DFT results

crystal & symmetry & case & method & remark & result & experiment \\
\hline
Zn$_2$Cd$_3$MgTe$_6$ & Cm & - & PET-OMat-S (machine-learned potential) & - & volume 34 A^3/atom & - \\
Co$_2$BaN$_2$ & I4/mcm & O incorporated on the N sublattice, 1 in 12 & DFT-r2SCAN & - & D(E) averaged from about 0.4 eV below to about 0.4 eV above E$_F$ 0.335 states/eV per atom & - \\
Cu$_2$Pt$_3$ & P4/m & neutral vacancy on the Cu sublattice, 30-atom cell & TM & - & D(E) averaged from about 0.4 eV below to about 0.4 eV above E$_F$ 0.950 states/eV per atom & - \\
LaCo2AsN & Cmcm & (100) surface, 7.5 Å film & DFT-PBEsol & - & theoretical energy gap 0.0 eV & bulk LaCo2AsN (Cmcm): band gap = 0 eV (metallic, no gap) \\
Al$_2$Mn & Cmcm & Tl incorporated on the Al sublattice (next to 6 Al and 6 Mn), 1 in 24 & DFT-HSE06 & not the ground state & D(E) averaged from about 0.4 eV below to about 0.4 eV above E$_F$ 0.388 states/eV per atom; spin polarization P close to the Fermi level -18.01 %; total magnetic moment per cell 44 Bohr magnetons; largest on-site spin moment 4.069 Bohr magnetons & - \\
Co$_2$ZrY$_2$(100) surface & Immm & 5.6 Å film & DFT-r2SCAN & - & avg. NN distance r$_{NN}$ 2.599 Å; geometric slab thickness excluding atomic radii 3.846 Å; minimum distance between any two atoms 2.174 Å & - \\
orthorhombic SnCdO$_3$ & - & Tl incorporated on the Cd sublattice, 1 in 8 & DFT-HSE06 & - & theoretical max. energy gap near E$_F$ 1.983 eV; theoretical energy gap between occupied and unoccupied states 0.000 eV & undoped SnCdO3 (Pnma): band gap = 3.0 eV (powder) \\
Ni3Cu3Al2 & R3m & neutral Al-on-Cu antisite (next to 4 Al, 1 Cu and 3 Ni), 32-atom cell & DFT-PBEsol & - & D(E) averaged from about 0.4 eV below to about 0.4 eV above E$_F$ 0.499 states/eV per atom & - \\
Mn2Fe2PtNi & Amm2 & - & DFT-HSE06 & - & theoretical energy gap 0.0 eV & - \\
Pt$_3$SnS$_8$ & - & free-standing 2D crystal & HSE03+SOC & - & electron affinity (EA) 4.5 eV & - \\
Pt$_2$CoGe$_4$(010) surface & C2/m & 8.3 Å film & DFT-r2SCAN & - & D(E) averaged from about 0.2 eV below to about 0.2 eV above E$_F$ 0.477 states/eV per atom & - \\
Zn$_4$Cu$_3$La$_2$Mg & P$\bar{4}$m2 & neutral vacancy on the Cu sublattice (5-fold site), 30-atom cell & OFR2 & doubtful: the cells may differ in a second way, such as a distortion that only some of them made, so their differences needn't come from the stated change & D(E) averaged from about 0.4 eV below to about 0.4 eV above E$_F$ 0.688 states/eV per atom & - \\
RhIr$_9$Nb$_2$ & P4/mmm & - & PET-OMat-S (machine-learned potential) & - & C44 229.9 GPa; ν$_{VRH}$ 0.244 & - \\
V$_2$GeO$_6$ & C2/m & - & DFT-PBEsol & - & bulk modulus B 136 GPa & - \\
CuPt$_4$Nb$_5$ & P4/mmm & neutral Pt-on-Cu antisite, 40-atom cell, from the pure elements & PET-OMAD-S (machine-learned potential) & - & formation energy E$_f$ -1.5 eV & - \\
TiHfN$_2$O & I4mm & vanadium incorporated on the Ti sublattice, 1 in 5 & DFT-r2SCAN & - & lattice parameter along the a axis 3.876 Å; c 10.36 Å; ⟨d$_{NN}$⟩ at the dopant site 1.718 Å; change in cell volume per atom -0.596 % & - \\
FrK2NbO4 & I-42m & - & DFT-PBEsol & - & volume 22 A^3/atom & - \\
scheelite-type VScO$_4$(101) surface & - & 4.4 Å film & HISS & - & electron affinity (EA) 3.4 eV & - \\
InAgMgSe$_2$S & Cm & - & PET-OMat-S (machine-learned potential) & - & shear sound speed (polycrystalline) 1.800 km/s; θ$_D$ from the mean sound velocity 201.1 K & - \\
SnPtSe(100) surface & Pca2$_1$ & 6.3 Å film & HSEsol+SOC & - & electron affinity (EA) 4.3 eV & - \\
Sn$_2$Cu$_4$Sr(101) surface & I4/mcm & 5.6 Å film & rev-vdW-DF2 & - & D(E) averaged from about 0.2 eV below to about 0.2 eV above E$_F$ 0.553 states/eV per atom & - \\
beta-Ta$_2$N & - & - & TM & - & D(E) averaged from about 0.4 eV below to about 0.4 eV above E$_F$ 0.372 states/eV per atom & - \\
rock-salt SnTe & - & - & r²SCAN+rVV10 & - & bulk modulus B 47 GPa & bulk modulus = 37.8 GPa (isotropic average of measured elastic constants) \\
MgAgAs-type PtLuSb & - & Au incorporated on the Pt sublattice, 1 in 8 & r²SCAN+SOC & - & theoretical energy gap between occupied and unoccupied states 0.000 eV & - \\